When ε-zirconium dihydride (under 5 GPa) is calculated with PET-OMAD-S (machine-learned potential) (remark: without LO-TO splitting), the top zone-centre optical mode is 1298 cm⁻¹.
We ran SCAN on SnSi3 (No. 115) and found that its formation energy per atom is 0.1 eV per atom.
Experiment gives ZnS (F-43m) a hole mass of 0.59 m_e (zincblende, 300 K). When cubic zinc sulfide is calculated with TPSS, the hole effective mass (harmonic mean over directions) is 0.378 m_e.
When ScAuSn (P63/mmc) is calculated with MACE-MPA-0 (machine-learned potential), the lowest zone-center optical phonon frequency (negative if imaginary) is -77.73 cm⁻¹.
As measured, unstrained ScAuGe (P63mc) has a volume of 18.34 Å³/atom (diffraction). We ran DFT (PBEsol) on ScAuGe (No. 186) (ε_biax = -1.5% in the (0001) plane) and found that its volume is 18 Å^3/atom.
When BeZn2S2Se (No. 156) (ε_biax = -1.5% in the (0001) plane) is calculated with DFT (LDA), the theoretical band gap is 1.8 eV.
When Mg3PbSe4 (P-43m) (on the lattice of Mg3HgSe4) is calculated with rev-vdW-DF2, the theoretical direct gap Eg,dir is 1.666 eV.
Measurements on unstrained PdTe2 (P-3m1) find a plasma energy of 4.5 eV (in the basal plane, 10 K, infrared reflectivity). We ran DFT (PBEsol) on PdTe2 (P-3m1) (-1.5% uniaxial strain along [11-20]) and found that its density of states within about 0.2 eV of the Fermi energy is 0.481 states/eV per atom, its Fermi velocity averaged over the Fermi surface is 6.716 10⁵ m/s, its direction-averaged Drude plasma frequency is 5.801 eV, its product of resistivity and electron mean free path, averaged over directions is 12.40 10⁻¹⁶ Ω m², its E_strained − E_unstrained is 1.329 meV per atom and its axial stress under uniaxial loading (tensile positive) is -1.177 GPa.
When NbMoN (No. 156) is calculated with DFT (PBEsol), the ρ_calc is 8.808 g cm⁻³, the average nearest-neighbor distance is 2.111 Å, the a is 3.082 Å, the lattice constant c is 4.649 Å and the mean bond length between the Nb site and its 3 nearest neighbours is 2.142 Å.
In the lab, LiCl (Fm-3m) shows a volume of 17.00 Å³/atom (diffraction). When rock-salt LiCl (Fm-3m) is calculated with PET-MAD-S 1.6+D3(BJ) (machine-learned potential), the volume is 16 Å^3/atom.
In experiments on Ti (P63/mmc), the shear modulus is 44 GPa (alpha, hcp, commercially pure), the Young's modulus is 107 GPa (in tension), the C11 is 162.4 GPa (single crystal) and the C12 is 92 GPa (hcp, single crystal, 298 K). We ran DFT (PBEsol) on α-titanium (No. 194) and found that its density of states within about 0.2 eV of the Fermi energy is 1.065 states/eV per atom, its Fermi velocity averaged over the Fermi surface is 2.757 10⁵ m/s, its Voigt–Reuss–Hill shear modulus is 44.88 GPa, its aggregate Young's modulus Y (VRH) is 119.6 GPa, its elastic stiffness constant C11 is 178.4 GPa and its elastic stiffness constant C12 is 92.98 GPa.
Experimentally, Pt (Fm-3m) has an electron–phonon coupling constant of 0.6 (empirical, from tunnelling, Tc and specific heat). We ran DFT (PBEsol) on Pt (Fm-3m) and found that its electron-phonon coupling parameter is 0.547 and its mean free path of electrons at room temperature is 5.825 nm.